r2SCAN predicts that NaCl-type Al₀.₇₅Sc₀.₂₅N with Ti on 18.8% of cation sites, compensated by 6.25% cation-site vacancies (stress-free, one quasi-random Al24Sc12Ti9N48 cell) (remark: not checked against measurements) has an a-axis lattice parameter of 4.221 Å.
PBEsol gives the perovskite phase of CaTiO₃ ((001) film at -2% biaxial strain, space group Pm, pseudocubic axes a ≤ b) (remark: not checked against measurements) a cell length a of 3.728 Å, a b-axis length of 3.728 Å, a c-axis length of 3.887 Å, a formula unit volume Vfu of 54.01 Å^3, a ⟨B–X–B⟩ angle (B = octahedral cation, X = bridging anion) of 152.6 degrees and a largest deviation of α, β or γ from 90° of 1.1 degrees.
PBEsol gives zinc blende GaN with Sr on 8.33% of the cation sites and Ti on 8.33% of the cation sites (stress-free, one quasi-random Ga40Sr4Ti4N48 cell) (remark: not checked against measurements) an a-axis lattice parameter of 4.585 Å.
r2SCAN predicts that ZB GaN containing 8.33% calcium and 8.33% silicon (cation basis) (stress-free, one quasi-random Ga40Ca4Si4N48 cell) (remark: not checked against measurements) has an a-axis lattice parameter of 4.529 Å.
r2SCAN gives Ni₃Sn (P6₃/mmc) an a-axis length of 5.245 Å and a c-axis length of 4.207 Å. When it is measured, a = 5.293, c = 4.243 Å (Mg3Cd type (D0_19), low-temperature form, Ni-rich limit of homogeneity range).
PBEsol gives Al/Ta co-substituted rutile TiO₂ (1 Al and 1 Ta per 8 f.u., each replacing one Ti) (lowest arrangement found, (101) film clamped to the lattice of IrO2, space group P1, the ideal rutile cell's axes) (remark: not checked against measurements; for one orientation of the dopants) a cell length a of 4.634 Å, a b-axis length of 4.472 Å, a c-axis length of 2.959 Å, a formula unit volume Vfu of 30.66 Å^3 and a largest deviation of α, β or γ from 90° of 0.5 degrees.
PBEsol gives Heusler ScNi₂Ga an a-axis length of 5.959 Å. When it is measured, a = 6.025 Å (diffraction).
r2SCAN predicts that a random wurtzite Zn0.833Cd0.167O alloy has an a-axis lattice constant of 3.296 Å, a lattice constant c of 5.293 Å, a mean d(Cd-O) of 2.176 Å and a mean d(O-Zn) of 1.978 Å.
r2SCAN gives CsCl-type ScPt (remark: the lattice has imaginary phonons at 295 K in one or more functionals) an a-axis length of 3.284 Å. In experiments on it, a = 3.27 Å (CsCl type).
PBEsol predicts that polar orthorhombic (Pca21) ZrO2 with Ca on 9.38% of the cation sites and compensating vacancies on 4.69% of the O sites (stress-free, one quasi-random Zr29Ca3O61 cell) (remark: not checked against measurements; the polar phase is strongly distorted) has an a-axis lattice parameter of 5.213 Å, a b-axis lattice constant of 5.098 Å and a unit-cell parameter c of 5.118 Å.
r2SCAN+rVV10 predicts that In- and Ta-codoped o-HfO₂ (Pca2₁), In at 6.25% and Ta at 6.25% of the cation sublattice (stress-free, one quasi-random Hf28In2Ta2O64 cell) (remark: not checked against measurements) has an a-axis lattice parameter of 5.232 Å, a b-axis lattice constant of 5.013 Å and a unit-cell parameter c of 5.045 Å.
r2SCAN+rVV10 gives a perovskite cell of 8 SrHfO₃ units with co-substitution of 1 Sr by La and 1 O by N (lowest arrangement found, stress-free, space group Pm, pseudocubic axes a ≤ b ≤ c) (remark: not checked against measurements) a cell length a of 4.073 Å, a b-axis length of 4.074 Å, a c-axis length of 4.089 Å, a formula unit volume Vfu of 67.84 Å^3, a ⟨B–X–B⟩ angle (B = octahedral cation, X = bridging anion) of 156.5 degrees and a largest deviation of α, β or γ from 90° of 0.4 degrees.
PBEsol gives a perovskite cell of 8 CaTiO₃ units with co-substitution of 4 Ca by Y and 4 Ti by Al (one quasi-random cell, stress-free, space group P1, pseudocubic axes a ≤ b ≤ c) (remark: not checked against measurements) a cell length a of 3.732 Å, a b-axis length of 3.763 Å, a c-axis length of 3.764 Å and a formula unit volume Vfu of 52.83 Å^3.
LDA predicts that wurtzite GaN alloyed with Y at 16.7% of the cation sites ((0001) film at +2% biaxial strain, one quasi-random Ga40Y8N48 cell) (remark: not checked against measurements) has an a-axis lattice parameter of 3.322 Å and a unit-cell parameter c of 5.117 Å.
r2SCAN+rVV10 predicts that Mg/Zr co-substituted AlN in the layered hexagonal phase, kept flat, with cation-site fractions of 12.5% and 12.5%, respectively (stress-free, one quasi-random Al36Mg6Zr6N48 cell) (remark: not checked against measurements) has an a-axis lattice parameter of 3.382 Å and a unit-cell parameter c of 4.273 Å.
r2SCAN predicts that polar orthorhombic Hf₀.₅Zr₀.₅O₂ with both Sn substitution (6.25% of cation sites) and uncompensated O-site vacancies (1.56% of O sites) (stress-free, one quasi-random Hf15Zr15Sn2O63 cell) (remark: not checked against measurements) has an a-axis lattice parameter of 5.282 Å, a b-axis lattice constant of 5.042 Å and a unit-cell parameter c of 5.088 Å.